| Formula | Symmetry | System | measured | Theory | Remark | Result |
|---|---|---|---|---|---|---|
| ZnN4H8Cl2 | C2/m | - | - | r2SCAN+rVV10 | - | density 2.42 g/cm³; energy above competing phases 150 meV/atom; cohesive energy 3.30 eV/atom |
| MnCoRhSi | P4/nmm, no. 129 | - | - | DFT-r2SCAN | - | net moment 1.25 μB per atom |
| YSc₂Zr | R3̄m, no. 166 | - | - | DFT-PBEsol | - | bulk modulus 57 GPa |
| InGe₂Te₄ | R3̄m, no. 166 | - | - | DFT-r2SCAN | - | root-mean-square Fermi velocity 6.49 10⁵ m/s; plasma frequency along a 3.70 eV; plasma frequency along b 3.70 eV; plasma frequency along c 3.19 eV |
| tetrafluoroammonium tetrafluoroborate | P4̄3m, no. 215 | - | - | r2SCAN+rVV10 | - | volume 11.6 Å³ per atom |
| mercury selenide | P3̄m1, no. 164 | - | HgSe (F-43m): bulk modulus = 50 GPa | r2SCAN+D4 | - | bulk modulus 35 GPa |
| Pt₂TiO₆ | P2/m, no. 10 | - | - | DFT-HSE06 | - | calculated band gap 3.06 eV |
| Ag₂GeTe₃ | Cmc2₁, no. 36 | temperature: 600, bands: hse06, carriers: holes, doping: 19 | - | phonons at Γ and the response to a field (r2SCAN+rVV10) | - | static permittivity, as AMSET was given it 15.6; polar phonon's effective energy 17 meV |
| Lu₃GeS₂ | C2/c, no. 15 | - | - | r2SCAN, from the optical spectrum | - | plasma energy of the free electrons 4.31 eV |
| Y4Rh3PtSbTe3 | R3m | (11-23) surface | - | r2SCAN+rVV10 | - | surface energy 1.35 J/m² |
| tolbachite (copper(II) chloride) | - | - | - | DFT-r2SCAN | - | bulk modulus 15 GPa |
| B3 magnesium sulfide | - | - | MgS (niningerite, Fm-3m): formation enthalpy = -348 kJ/mol, or -1.8 eV/atom (298.15 K) | DFT-HSE06 | - | energy of formation -1.57 eV per atom |
| Na₃Li₃ZnO₄ | P6₃mc, no. 186 | (101̄2) facet | - | DFT-r2SCAN | may be polar | surface energy 0.76 J/m² |
| copper(I) iodide | P3̄m1, no. 164 | - | CuI (F-43m): volume = 27.74 Å³/atom (diffraction) | HSE06+D3 | - | volume 25.3 Å³ per atom |
| CePd₆O₈ | Pm3̄, no. 200 | - | - | DFT-r2SCAN | - | net moment 0.00 μB per atom |
| MnNi₄Al₃ | Im3̄m, no. 229 | - | - | DFT-r2SCAN | - | net moment 0.00 μB per atom |
| Mo₄N₃H | P6₃/mmc, no. 194 | (101̄2) facet | - | DFT-PBEsol | - | surface energy 2.56 J/m² |
| BaRe₄B₄ | P4₂/n, no. 86 | - | - | DFT-r2SCAN | - | volume 13.5 Å³ per atom |
| gallium nitride | R3m, no. 160 | - | GaN (hexagonal, P63mc): band gap = 3.4 eV | DFT-r2SCAN | - | calculated least direct gap 2.24 eV |
| Lu9Cr3Sb4O28 | P2 | - | - | r2SCAN+U | - | density 8.40 g/cm³; energy above competing phases 19 meV/atom |
| Sc₂PS | R3̄m, no. 166 | spin-orbit: if heavy | - | phonons alone in r2SCAN, at 300 K | - | phonon-limited resistivity at 300 K in r2SCAN, with any correction for spin-orbit coupling 14.86 μΩ cm; mean free path of electrons at 300 K in r2SCAN, with any correction for spin-orbit coupling 9.5 nm |
| sodium tungstate | Fd3̄m, no. 227 | gap: G0W0 | - | the Bethe-Salpeter equation (on r2SCAN's bands) | - | binding energy of the lowest singlet exciton by the Bethe-Salpeter equation 2.991 eV; height of the first bright exciton above the lowest singlet 281 meV; separation of the lowest singlet from the first that isn't dark 281 meV; total oscillator strength of the first bright exciton 1.27 per nm³; best-polarised oscillator strength of the first bright exciton 1.3 per nm³; height of the lowest singlet exciton above the lowest triplet 521.7 meV |
| hafnium oxide | Pbcn, no. 60 | temperature: 300, grain: 20 | - | Boltzmann equation in PET-MAD, on a structure that the potential relaxed and DFT didn't | - | mean lattice thermal conductivity in grains of 20 nm at 300 K by the Boltzmann equation in a learned potential 4.13 W/(m K) |
| manganese tetraboride | P2₁/c, no. 14 | (101̄) facet, no spin | - | DFT (LDA) | - | surface energy 2.33 J/m² |